Calculated properties

germanium monosulfide (Fm3̄m, No. 225), fixed GeSe cell | r2SCAN meta-GGA | calculated minimum vertical band gap 0.358 eV; vs experiment: unstrained GeS (Pnma): smallest direct gap 1.7 eV (single crystal, 20 K, photoreflectance)
CsNa2TaSe3S (Cm) | LAK (remark: doubtful: it includes the strain energy of another functional's geometry) | E_form -1.31 eV atom⁻¹
BaPdS2 (Cmcm), -2% biaxial strain in the (001) plane | optB88-vdW | strain energy 7.447 meV per atom | avg. in-plane stress (+ = tension) -2.366 GPa
Li₂CdGeSe₃Te (Cm, No. 8) | DFT (PBEsol) | E_form -0.65 eV atom⁻¹
wurtzite magnesium telluride (P6₃mc, No. 186) | DFT-LDA | me* 0.16 mₑ
Li₂Ga₂S₃Te (C2, No. 5) | DFT-LDA | calculated band gap Eg 2.40 eV
CsS₃ (P1̄, No. 2) | vdW-DF2 | me* 2.60 mₑ
CaSn₂S₃ (I4/mmm, No. 139) | PET-OMAD-S (machine-learned potential) | shear modulus (VRH average) 25.19 GPa | aggregate Young's modulus Y (VRH) 66.08 GPa | elastic stiffness c11 96.98 GPa | elastic stiffness c12 61.45 GPa | elastic stiffness c13 17.16 GPa | elastic stiffness c33 140.0 GPa
Co₂Pt₃ (C2/m, No. 12) | MACE-MPA-0 (machine-learned potential) | bulk modulus 246 GPa
C₇H₈O₂Te (P1̄, No. 2) | rVV10 | bulk modulus 13 GPa
C₂₈H₁₈N₂O₂ (P2₁/c, No. 14), under 6 GPa pressure | MACE-MPA-0+D3(BJ) (machine-learned potential) (remark: without LO-TO splitting) | highest-frequency Γ mode without LO–TO splitting 3296 cm⁻¹; vs experiment: C28H18N2O2 (P21/c) at ambient pressure: highest zone-centre phonon 3376 cm⁻¹ (powder, infrared absorption in KBr)
SnGeSb (P3̄m1, No. 164) | PET-MAD-S 1.6 (machine-learned potential) | E_form 0.14 eV atom⁻¹
Pd2AuTe6 (P-31m), -2.4% biaxial strain in the (0001) plane | HSE06 hybrid DFT (remark: doubtful) | near-Fermi-level density of states (DOS, window half-width ≈ 0.2 eV) 0.447 states/eV per atom
CdMgSTe (I-4m2), at 2 GPa | PET-OMat-S (machine-learned potential) | cell volume per atom 23.1 Å³/atom
InGa₆As₇ (R3, No. 146), fixed InGa₆P₇ cell | r2SCAN meta-GGA | calculated band gap Eg 1.57 eV
Hf₆CN₂ (P3̄1m, No. 162), biaxially strained by -1.5% in the (101̄0) plane | r²SCAN+SOC | cell volume per atom 15.4 Å³/atom
tellurium dioxide (C2/c, No. 15), [100]–[010] shear strain: +4.5% | r²SCAN+rVV10 | me* 0.46 mₑ
MgSb2 (Cmce) | r2SCAN meta-GGA (remark: doubtful) | near-Fermi-level density of states (DOS, window half-width ≈ 0.4 eV) 0.095 states/eV per atom
Ga3AlPSb3 (Pmm2) | HSE06 hybrid DFT | calculated minimum vertical band gap 0.852 eV | harmonic average of the effective mass of holes over crystal directions 0.134 mₑ
TiTa₂W₈ (C2/m, No. 12) | PET-MAD-S 1.6 (machine-learned potential) | cell volume per atom 16.3 Å³/atom
NbNiPd (Pmmn, No. 59) | HSE06 hybrid DFT (remark: doubtful: it includes the strain energy of another functional's geometry) | E_form -0.33 eV atom⁻¹
AuNi₂In₂ (I4mm, No. 107) | DFT (PBEsol) | cell volume per atom 16.6 Å³/atom
Al₈Te₃Se (Amm2, No. 38) | r2SCAN meta-GGA (remark: doubtful: it relaxed to a cell whose proportions differ from the given one's by over 8%) | E_form 0.01 eV atom⁻¹
WCr₁₀ (C2/m, No. 12), biaxially strained by +0.5% in the (010) plane | DFT (PBEsol) | near-Fermi-level density of states (DOS, window half-width ≈ 0.4 eV) 0.769 states/eV per atom | strain energy 1.078 meV per atom | avg. in-plane stress (+ = tension) 2.917 GPa